DFT results

We ran MACE-MPA-0 (machine-learned potential) on CaPbTi2O6 [P4/mmm] (P = 8 GPa) and found that its volume is 11.7 Å³ per atom.
Measurements on HgTe (zincblende, F-43m) at ambient pressure find a band gap of 0.0 eV (298 K, zero-gap, direct). When cinnabar HgTe (P = 2 GPa) is calculated with PBE0@PBE, the computed minimum direct band gap is 1.644 eV.
When Cd3Hg2S3Se2 [R3m] (-1.5% biaxial strain in the (0001) plane, other dimensions held) is calculated with PBEsol+D3 (remark: doubtful: the gap is so narrow that the bands may be crossed or inverted), the computed band gap is 0.11 eV.
When Ga2PAs [Pmn21] (-2% biaxial strain in the (001) plane) is calculated with PBEsol+D3, the directionally averaged hole effective mass (harmonic mean) is 0.160 m₀.
When TiNbSi4 [F222] ((100)-plane biaxial strain: +1.5%) is calculated with MACE-MPA-0 (machine-learned potential), the total energy per atom referenced to zero strain is 8.015 meV atom⁻¹ and the average in-plane stress (tensile positive) is 5.710 GPa.
We ran r2SCAN meta-GGA on Mg2GeZnO4 [Amm2] and found that its computed minimum direct band gap is 2.190 eV.
We ran HSE06 hybrid DFT on NiAs-type CrSe [P6_3/mmc] (sheared by +5.4% between the [1-100] and [0001] axes) (remark: not the ground state) and found that its computed band gap is 0.00 eV.
When WC [Fm-3m] (at the lattice parameters of TaC) is calculated with r2SCAN+SOC, the DOS within ~0.2 eV of EF is 0.579 states/eV per atom.
Experiment gives NiFe (P4/mmm) a volume of 11.49 Å³/atom (diffraction). When L10 NiFe [P4/mmm] (Cmmm starting structure) is calculated with PET-OMat-S (machine-learned potential), the volume is 11.2 Å³ per atom.
We ran DFT-LDA on Heusler TiFe2Sn (sheared by +3.38% between the [001] and [110] axes) and found that its total energy per atom referenced to zero strain is 5.506 meV atom⁻¹ and its σ_shear is 4.062 GPa.
When Ni4FeRu3 [R-3m] (P = 2.5 GPa) is calculated with LAK, the net spin moment is 1.05 μB/atom.
As measured, LaFeO3 (Pnma) has a formation enthalpy of -1374 kJ/mol (298 K). When LaFeO3 [Imma] is calculated with DFT (PBE) (remark: doubtful: it includes the strain energy of another functional's geometry), the enthalpy of formation is -2.54 eV/atom.